Simulation summary

Task: estimate the GGA-PBEsol result for the lanthanum vanadium oxide La2V2O9 [C2/m] (at p = 2.5 GPa).
Answer: longest La bond length in the first coordination shell 2.612 angstrom and dilatation ΔV/V -1.755 %

Task: estimate the r2SCAN+rVV10 result for the indium silver sulfide InAg7S4 [C2/m] (remark: doubtful: it includes the strain energy of another functional's geometry).
Answer: ΔHf -0.1 eV/atom

Q: What does GGA-PBE give for the iron cobalt lead silicide Fe2Co4PbSi [R-3m] (under biaxial strain of -0.5% in the (0001) plane)?
A: The unit-cell parameter a is 4.020 angstrom, the cell parameter along the c axis is 21.72 angstrom, the D_calc is 9.550 g/cm^3, the average nearest-neighbor distance ⟨dNN⟩ is 2.385 angstrom, the minimum first-shell coordination distance d_min of Si is 2.263 angstrom and the longest Si bond length in the first coordination shell is 2.433 angstrom.

Q: What does r2SCAN+D3(BJ) give for cubic Rb2AgSbCl6 (under biaxial strain of +2.4% in the (111) plane)?
A: The directional harmonic mean hole mass ⟨1/mh*⟩⁻¹ is 0.401 m0.

Task: estimate the GGA-PBE result for the titanium niobium vanadium sulfide Ti2NbVS8 [Pmmm] ([010]–[100] shear strain: +1.5%).
Answer: near-Fermi-level density of states (DOS, window half-width ≈ 0.4 eV) 0.474 states/eV per atom, near-EF spin polarization 31.16 %, largest atomic spin magnetic moment 0.848 μ_B, strain energy 0.688 meV/atom and shear stress 0.751 GPa

Task: estimate the GGA-PBEsol result for palladium ditelluride (PdTe2) [Pa-3] (at p = 1 GPa).
Answer: volume 23 Å³ per atom
When PdTe2 (P-3m1) at ambient pressure is measured, the volume is 23.90 Å³/atom (113 K, diffraction).

Task: estimate the rev-vdW-DF2 result for tetragonal iron selenide (in the unit cell of FeTe).
Answer: near-Fermi-level density of states (DOS, window half-width ≈ 0.2 eV) 0.757 states/eV per atom and ⟨vF⟩ 2.412 10⁵ m/s

Task: estimate the r2SCAN0 result for GaAlPBi [Pmm2].
Answer: theoretical minimum direct band gap 0.958 eV

Q: What does LDA (VWN) give for ordered Zr0.5Ti0.5N [P-6m2] (under biaxial strain of +1.5% in the (0001) plane)?
A: The near-Fermi-level density of states (DOS, window half-width ≈ 0.2 eV) is 0.261 states/eV per atom.

Task: estimate the GGA-PBEsol result for hexagonal cobalt(II) sulfide.
Answer: near-Fermi-level density of states (DOS, window half-width ≈ 0.2 eV) 0.783 states/eV per atom and ⟨vF⟩ 3.144 10⁵ m/s

Task: estimate the GGA-PBE result for intermetallic FeMnNi [P3m1].
Answer: theoretical electronic band gap 0.0 eV

Task: estimate the GGA-PBE result for ordered Hf0.5Zr0.5NbO4 [Pm] (remark: doubtful).
Answer: near-Fermi-level density of states (DOS, window half-width ≈ 0.4 eV) 0.420 states/eV per atom

Q: What does GGA-PBEsol give for the indium manganese oxide InMnO3 [P63/mmc] (nonmagnetic calculation)?
A: The volume is 11 Å³ per atom.

Q: What does GGA-PBEsol give for YRe2SiC [Cmcm] (uniaxially strained by +1% along [001])?
A: The volume is 15 Å³ per atom.

Q: What does GGA-PBE give for Hf3WO8 [Cmmm]?
A: The longest Hf bond length in the first coordination shell is 2.121 angstrom.

Q: What does LDA give for MgGeSi2N4 [I-4] (remark: doubtful)?
A: The near-Fermi-level density of states (DOS, window half-width ≈ 0.2 eV) is 0.055 states/eV per atom.

Task: estimate the GGA-PBEsol result for Cr3Si-type Nb3Rh (under biaxial strain of +1.6% in the (001) plane).
Answer: volume 17 Å³ per atom
Measurements on unstrained Nb3Rh (Pm-3n) find a volume of 16.73 Å³/atom (diffraction).

Task: estimate the GGA-PBEsol result for BCT-zinc oxide (under biaxial strain of +3% in the (001) plane) (remark: doubtful).
Answer: ε(0) 11
When unstrained ZnO (P63mc) is measured, the static permittivity is 9 (300 K, bulk material).

Q: What does GGA-PBE give for cubic niobium carbide?
A: The near-Fermi-level density of states (DOS, window half-width ≈ 0.2 eV) is 0.362 states/eV per atom.

Task: estimate the GGA-PBE result for niobium phosphide (NbP) [P63/mmc].
Answer: elastic modulus C13 143.3 GPa, elastic modulus C33 253.7 GPa, elastic modulus C44 80.68 GPa, Poisson's ratio (Voigt–Reuss–Hill average) 0.335, longitudinal wave speed cL in a polycrystal 6.377 km/s and vt (polycrystal) 3.176 km/s

Q: What does GGA-PBEsol give for ordered Ca0.5Sr0.5TiO3 [Amm2] (under biaxial strain of -1% in the (001) plane)?
A: The theoretical minimum direct band gap is 2.541 eV.

Q: What does GGA-PBE give for an atomically thin sheet of GeGaSbTe4 (+2.4% in-plane biaxial strain)?
A: The strain energy is 7.562 meV/atom and the mean in-plane stress (σxx + σyy)/2 (negative in compression) is 2.271 N/m.

Task: estimate the GGA-PBE result for Ag4SbAs [P4mm] (+1.5% uniaxial strain along [100]).
Answer: near-Fermi-level density of states (DOS, window half-width ≈ 0.2 eV) 0.423 states/eV per atom, strain energy 0.380 meV/atom and uniaxial normal stress (compression negative) 0.545 GPa

Task: estimate the GW (G₀W₀@PBE) result for cubic barium hafnium sulfide.
Answer: theoretical electronic band gap 1.3 eV

Task: estimate the GGA-PBE result for intermetallic La2Mn3Ag9 [C222].
Answer: volume 20 Å³ per atom

Task: estimate the SevenNet-0 (machine-learned potential) result for tin dioxide (SnO2) [P3121].
Answer: volume 18 Å³ per atom
Experimentally, SnO2 (P42/mnm) has a volume of 11.91 Å³/atom (diffraction).

Task: estimate the GGA-PBE result for Sn3S2Te [P-3m1] (in the unit cell of Pb3S2Te).
Answer: average nearest-neighbor distance ⟨dNN⟩ 3.059 angstrom and mean Sn-site bond distance (CN = 6) 3.098 angstrom

Task: estimate the GW (G₀W₀@PBE) result for ordered Ba0.5Sr0.5TiO3 [Imm2].
Answer: theoretical electronic band gap 3.6 eV
Experiment gives Ba0.5Sr0.5TiO3 (alloy, Pm-3m) an optical gap of 3.96 eV (film).

Q: What does GGA-PBE give for the lead tin selenide Pb5SnSe6 [P2/m] (under biaxial strain of +1.6% in the (010) plane)?
A: The volume is 30 Å³ per atom.

Task: estimate the GGA-PBE result for GaInN2 [P3m1].
Answer: volume 14 Å³ per atom

Q: What does GGA-PBEsol give for intermetallic FeNi [R-3m]?
A: The ΔHf is 0.0 eV/atom.

Task: estimate the GGA-PBEsol result for the hafnium cobalt nickel silicide Hf3Co4Ni2Si6 [F222].
Answer: near-Fermi-level density of states (DOS, window half-width ≈ 0.4 eV) 0.629 states/eV per atom